Computed values

With LDA, we obtain for a sheet of TiZrPtS6 an electron effective mass m* of 1.75 mₑ. With AM05, we obtain for Zn2CaGe2 in P4/nmm a volume of 19 Å³/atom. In experiments on Zn2CaGe2 (I4/mmm), the volume is 19.23 Å³/atom (diffraction). With mBJ, we obtain for CdNa2Se2 in Ibam (using the Na2ZnSe2 cell parameters) a calculated lowest direct bandgap of 3.028 eV. Calculations on Sr2RbCsI6 in P4/mmm (at 1 GPa) with GGA-PBEsol yield a volume of 48 Å³/atom.